Calculated properties

When unstrained Rb2SnCl6 (Fm-3m) is measured, the highest zone-centre phonon is 318.2 cm⁻¹ (single crystal, 295 K, Raman). With r2SCAN+D3(BJ), we obtain for vacancy-ordered double perovskite rubidium hexachlorostannate(IV) (-1% [001] uniaxial strain) (remark: without LO-TO splitting) a top optical phonon of 314 cm⁻¹. Calculations on Ni2AuCu [Cmmm, orthorhombic] with DFT (r2SCAN) (remark: without LO-TO splitting) yield a top optical phonon of 261 cm⁻¹. Calculations on Cu2FeI4 [I-42m] with r2SCAN+rVV10 yield a largest spin moment on one atom of 3.440 μB. With HISS+SOC, we obtain for SrLaAg2Sn2 [P-3m1, trigonal] a volume of 27.9 Å³ per atom.